{"compound": "Al2 O6 Ti1 V1", "space_group": "P1, triclinic", "method": "r2SCAN+U", "density [g/cm³]": 4.36}
{"compound": "TlSe-type TlInS₂", "method": "r2SCAN meta-GGA", "bulk modulus [GPa]": 28}
{"compound": "F6 Rb2 Sn1", "space_group": "P-3m1, trigonal", "method": "r2SCAN meta-GGA", "energy of formation [eV/atom]": -3.0}
{"compound": "Lu1 Mo2 Na1 O8", "space_group": "I-4, tetragonal", "method": "r2SCAN meta-GGA", "shear modulus [GPa]": 42, "Young's modulus [GPa]": 109}
{"compound": "F4 S1 Sm2", "space_group": "R-3m, rhombohedral", "method": "DFT (PBE)", "volume [Å³/atom]": 15}
{"compound": "Cr2 Lu2 O7", "space_group": "I4₁/a, tetragonal", "method": "r2SCAN+U", "largest atomic moment [μB]": 1.75, "magnetisation [T]": 0.39, "lead of parallel spins over the best other order [meV per magnetic atom]": 26}
{"compound": "Ag1 F4", "space_group": "Im-3m, cubic", "method": "DFT (PBE)", "volume [Å³/atom]": 19}
{"compound": "Co1 N4 Zr4", "space_group": "P3m1, trigonal", "method": "r2SCAN meta-GGA", "remark": "the magnetic order is undecided", "net moment [μB/atom]": 0.2}
{"compound": "ordered Na₀.₅Li₀.₅BeF₃", "space_group": "C2/c, monoclinic", "method": "DFT (PBE)", "density [g/cm³]": 2.55, "energy above competing phases [meV/atom]": 7, "cohesive energy [eV/atom]": 4.83}
{"compound": "Ce1 K1 Se4", "space_group": "P4/nbm, tetragonal", "method": "r2SCAN meta-GGA", "bulk modulus [GPa]": 34}
{"compound": "Cl8 Cu1 Fe1 Li5", "space_group": "Immm, orthorhombic", "method": "r2SCAN+U", "energy of formation [eV/atom]": -1.6}
{"compound": "L10 FePd", "method": "DFT (PBE)", "volume [Å³/atom]": 14}
{"compound": "Ca6 Hg2 Mg1", "space_group": "Immm, orthorhombic", "method": "r2SCAN meta-GGA", "energy of formation [eV/atom]": -0.3}
{"compound": "Fe3Pd", "space_group": "R-3m", "method": "r2SCAN meta-GGA", "volume [Å³/atom]": 13, "lab value": "Fe3Pd (Pm-3m): volume = 13.91 Å³/atom (diffraction)"}
{"compound": "O5 Te1 Tl4", "space_group": "P-1, triclinic", "method": "G0W0 from r2SCAN, before the exciton", "calculated band gap by G0W0, before the exciton [eV]": 2.74}
{"compound": "Bi1 Lu1 O3", "space_group": "Pna2₁, orthorhombic", "method": "r2SCAN meta-GGA", "volume [Å³/atom]": 15}
{"compound": "Ag1 Au1 La1", "space_group": "P-62m, hexagonal", "method": "r2SCAN meta-GGA", "density [g/cm³]": 10.17, "energy above competing phases [meV/atom]": -20, "cohesive energy [eV/atom]": 4.04, "states at Fermi level [per eV per atom]": 0.67}
{"compound": "YBO3", "space_group": "P212121", "method": "HSE06 hybrid DFT", "calculated band gap [eV]": 7.0}
{"compound": "low-temperature tetragonal Pr₂NiO₄", "method": "r2SCAN+U", "volume [Å³/atom]": 13, "lab value": "volume = 13.10 Å³/atom (diffraction)"}
{"compound": "Bi1 Sc3", "space_group": "Pm-3m, cubic", "method": "r2SCAN meta-GGA", "net moment [μB/atom]": 0.9}
{"compound": "NiPd2Zn", "space_group": "P4/mmm", "method": "r2SCAN meta-GGA", "density [g/cm³]": 10.40, "energy above competing phases [meV/atom]": 96, "cohesive energy [eV/atom]": 3.84, "states at Fermi level [per eV per atom]": 0.74}
{"compound": "β-B₂O₃", "space_group": "Cmc2₁, orthorhombic", "method": "r2SCAN+rVV10", "density [g/cm³]": 3.13, "energy above competing phases [meV/atom]": -1864, "cohesive energy [eV/atom]": 6.81, "lab value": "density = 3.11 g/cm³ (B2O3-II); B2O3 (phase not stated): cohesive energy = 754.43 kcal/mol (single crystal, atomization enthalpy at 298.15 K)"}
{"compound": "Br6 Pd1 Se2", "space_group": "P-1, triclinic", "method": "r2SCAN+rVV10", "net moment [μB/atom]": 0.0}
{"compound": "Mn2O(OH)Br2", "space_group": "Pm", "method": "r2SCAN+rVV10", "calculated least direct gap [eV]": 0.66}